{"compound": "ScAl3Se4Te2", "space_group": "C2", "method": "DFT-HSE06", "average volume per atom [Å3/atom]": 24.7}
{"compound": "Ru2CoCuAl4", "space_group": "P4mm", "method": "DFT-PBEsol", "average volume per atom [Å3/atom]": 12.7}
{"compound": "cubic Cu₃Ge (tricopper germanide)", "space_group": "Pm3̄m, no. 221", "method": "DFT-r2SCAN", "average volume per atom [Å3/atom]": 12.4}
{"compound": "MgZn3O4", "space_group": "I4/mmm", "method": "MACE-MPA-0 (machine-learned potential)", "average volume per atom [Å3/atom]": 10.1}
{"compound": "monoclinic HfZr₅Fe₈In₂", "space_group": "C2/m, no. 12", "method": "DFT-PBEsol", "average volume per atom [Å3/atom]": 14.9}
{"compound": "tetragonal AgHgPS₄", "space_group": "I4̄, no. 82", "method": "DFT-HSE06", "average volume per atom [Å3/atom]": 24.8}
{"compound": "orthorhombic Rb₂K₄SbBi", "space_group": "Amm2, no. 38", "method": "DFT-r2SCAN", "average volume per atom [Å3/atom]": 46.8}
{"compound": "hexagonal MgAl₂B₆", "space_group": "P6/mmm, no. 191", "method": "DFT-r2SCAN", "average volume per atom [Å3/atom]": 8.7}
{"compound": "orthorhombic CoIn₂", "space_group": "Fddd, no. 70", "method": "MACE-MPA-0 (machine-learned potential)", "average volume per atom [Å3/atom]": 18.4, "expt.": "volume 18.46 Å³/atom (diffraction)"}
{"compound": "KNa2VSe4", "space_group": "I-42m", "method": "PET-OMAD-S (machine-learned potential)", "average volume per atom [Å3/atom]": 28.7}
{"compound": "triclinic SnGe₃Se₄S₄", "space_group": "P1, no. 1", "method": "SevenNet-l3i5+D3(BJ) (machine-learned potential)", "average volume per atom [Å3/atom]": 25.6}
{"compound": "cubic TiSe₂ (titanium(IV) selenide)", "space_group": "Fd3̄m, no. 227", "method": "PET-MAD-S 1.6+D3(BJ) (machine-learned potential)", "average volume per atom [Å3/atom]": 21.5, "expt.": "TiSe2 (P-3m1): volume 21.60 Å³/atom (diffraction)"}
{"compound": "tetragonal TiCo₃", "space_group": "I4/mmm, no. 139", "method": "DFT-PBEsol", "average volume per atom [Å3/atom]": 11.4, "expt.": "TiCo3 (Pm-3m): volume 11.38 Å³/atom (diffraction)"}
{"compound": "trigonal TlNO₂ (thallous nitrite)", "space_group": "P3₁21, no. 152", "method": "DFT-r2SCAN", "average volume per atom [Å3/atom]": 16.3}
{"compound": "orthorhombic TaTi₃Si₄", "space_group": "Cmc2₁, no. 36", "method": "DFT-r2SCAN", "average volume per atom [Å3/atom]": 14.8}
{"compound": "orthorhombic LaTaN₂O", "space_group": "Pmc2₁, no. 26", "method": "MACE-MPA-0 (machine-learned potential)", "average volume per atom [Å3/atom]": 13.6}
{"compound": "monoclinic MgZn₅O₆", "space_group": "C2/m, no. 12", "method": "DFT-r2SCAN", "average volume per atom [Å3/atom]": 9.7}
{"compound": "hexagonal MoTe₂ (molybdenum(IV) telluride)", "space_group": "P6̄m2, no. 187", "method": "r2SCAN+rVV10", "average volume per atom [Å3/atom]": 26.1, "expt.": "MoTe2 (P63/mmc): volume 24.96 Å³/atom (diffraction)"}
{"compound": "orthorhombic BaIrO₂", "space_group": "Cmcm, no. 63", "method": "DFT-PBEsol", "average volume per atom [Å3/atom]": 16.8}
{"compound": "TiV3O6", "space_group": "R3", "method": "DFT-PBEsol", "remark": "doubtful", "average volume per atom [Å3/atom]": 9.6}
{"compound": "orthorhombic HfTa₂C₂", "space_group": "Immm, no. 71", "method": "DFT-r2SCAN", "average volume per atom [Å3/atom]": 13.7}
{"compound": "tetragonal Mg₅Ag₄Cu", "space_group": "P4/mmm, no. 123", "method": "PET-OMat-S (machine-learned potential)", "average volume per atom [Å3/atom]": 17.9}
{"compound": "orthorhombic In₃AlPAs₃", "space_group": "Pmm2, no. 25", "method": "DFT-r2SCAN", "average volume per atom [Å3/atom]": 26.2}
{"compound": "tetragonal Au₂Cu₂Sn", "space_group": "P4/mbm, no. 127", "method": "PET-OMat-S (machine-learned potential)", "average volume per atom [Å3/atom]": 17.0}
{"compound": "hexagonal Zr₃NbC₂N₂", "space_group": "P6̄m2, no. 187", "method": "DFT-PBEsol", "average volume per atom [Å3/atom]": 11.8}
{"compound": "orthorhombic Cu₂HgGeS₄", "space_group": "Fmm2, no. 42", "method": "DFT-r2SCAN", "average volume per atom [Å3/atom]": 19.9, "expt.": "Cu2HgGeS4 (I-42m): volume 19.84 Å³/atom (diffraction)"}
{"compound": "tetragonal Sr₂Cu₂ZnO₂Se₂", "space_group": "I4/mmm, no. 139", "method": "DFT-PBEsol", "average volume per atom [Å3/atom]": 16.3}
{"compound": "monoclinic InAl₃As₃Sb", "space_group": "Cm, no. 8", "method": "DFT-r2SCAN", "average volume per atom [Å3/atom]": 25.7}
{"compound": "triclinic NbVS₆", "space_group": "P1̄, no. 2", "method": "rev-vdW-DF2", "average volume per atom [Å3/atom]": 18.2}
{"compound": "monoclinic Al₂TeSSe", "space_group": "Cc, no. 9", "method": "rSCAN", "average volume per atom [Å3/atom]": 28.7}
{"compound": "Cu2CdSiS3Se", "space_group": "Cm", "method": "DFT-PBEsol", "average volume per atom [Å3/atom]": 19.4}
{"compound": "ScSbSe3", "space_group": "P21/m", "method": "BEEF-vdW", "average volume per atom [Å3/atom]": 28.6}